First-principles data

Calculations on TaW3Mo4 (Pmmm) (-1.5% biaxial strain in the (100) plane) with HSE yield a volume of 15.5 Å³/atom.
Calculations on TiRhCuGa (F-43m) (+2.4% biaxial strain in the (111) plane) with r²SCAN+rVV10 yield a volume of 14.1 Å³/atom.
Calculations on Na2PtO2 (#164) with PBEsol+U yield a volume of 16.2 Å³/atom. Measurements on Na2PtO2 (Immm) find a volume of 13.71 Å³/atom (diffraction).
With r²SCAN, we obtain for MgP2 (#98) a volume of 21.5 Å³/atom.
Calculations on Cu2AlGaS4 (#82) with LDA yield a volume of 17.7 Å³/atom.
Calculations on InAl3P2As2 (R3m) with GGA-PBEsol yield a volume of 22.8 Å³/atom.
Calculations on CsMg3ZnPAs2 (#25) with vdW-DF3-opt1 yield a volume of 24.4 Å³/atom.
Calculations on Hf3NbRu2Zn2 (I4mm) with HSE yield a volume of 17.0 Å³/atom.
With LDA, we obtain for GaBr2I (#12) (at 2 GPa) a volume of 30.3 Å³/atom.
Calculations on CsCuGe2 (#131) with GGA-PBEsol (remark: doubtful: it relaxed to a cell whose proportions differ from the given one's by over 8%) yield a volume of 47.0 Å³/atom.
Calculations on ZnSiN2 (#166) with r²SCAN yield a volume of 8.6 Å³/atom.
With r²SCAN, we obtain for CuAl3As2S2 (P-4m2) a volume of 20.5 Å³/atom.
With r²SCAN, we obtain for Zn2STe (#115) (-1.6% uniaxial strain along [001]) a volume of 23.7 Å³/atom.
Calculations on Pt5SnSi (#123) with HISS yield a volume of 15.6 Å³/atom.
With LDA, we obtain for Ta3In3Al2 (#189) a volume of 18.0 Å³/atom.
Calculations on Ba4PI4Br (C2/m) (+0.8% biaxial strain in the (100) plane) with GGA-PBEsol yield a volume of 44.7 Å³/atom.
Calculations on Sr3BPO3 (P63/mmc) with PET-MAD-S 1.6 (machine-learned potential) yield a volume of 19.1 Å³/atom. Experimentally, it has a volume of 19.02 Å³/atom (diffraction).
With HSE, we obtain for GaIn4P2As3 (Imm2) (+1% biaxial strain in the (001) plane) a volume of 26.4 Å³/atom.
With HSE, we obtain for Y2Zn2NiPtGe4 (#21) a volume of 17.4 Å³/atom.
Calculations on PtS2 (#227) with r²SCAN yield a volume of 20.8 Å³/atom. Experimentally, PtS2 (P-3m1) has a volume of 18.26 Å³/atom (diffraction).
With PET-MAD-S 1.6 (machine-learned potential), we obtain for BaMgAu2Al2 (#164) a volume of 23.0 Å³/atom.
Calculations on LiZrIrSi (#216) with GGA-PBEsol yield a volume of 14.5 Å³/atom.
With GGA-PBEsol, we obtain for Mg2CdZnO4 (#115) (+0.5% uniaxial strain along [001]) a volume of 12.9 Å³/atom.
Calculations on HfSnPtSe6 (Cm) with HSE06+D3(BJ) yield a volume of 22.7 Å³/atom.
With vdW-DF2, we obtain for Mg2Cd3SSe4 (#160) a volume of 29.5 Å³/atom.
Calculations on Li2ZrCl6 (#148) with rVV10 yield a volume of 22.4 Å³/atom.
Calculations on BaCF (#12) (-1.2% biaxial strain in the (001) plane) with BEEF-vdW yield a volume of 22.1 Å³/atom.
With HSE06+D3(BJ), we obtain for TiPtS2Se2 (#156) a volume of 19.2 Å³/atom.
Calculations on Cu5Ni (#123) with r²SCAN yield a volume of 11.2 Å³/atom.
Calculations on BaCrF6 (#166) with MACE-MPA-0 (machine-learned potential) yield a volume of 15.2 Å³/atom. As measured, it has a volume of 13.83 Å³/atom (diffraction).
Calculations on Ge7C (#6) with HSE12s yield a volume of 19.7 Å³/atom.
With PET-MAD-S 1.6 (machine-learned potential), we obtain for MgZnS2 (#122) a volume of 21.1 Å³/atom.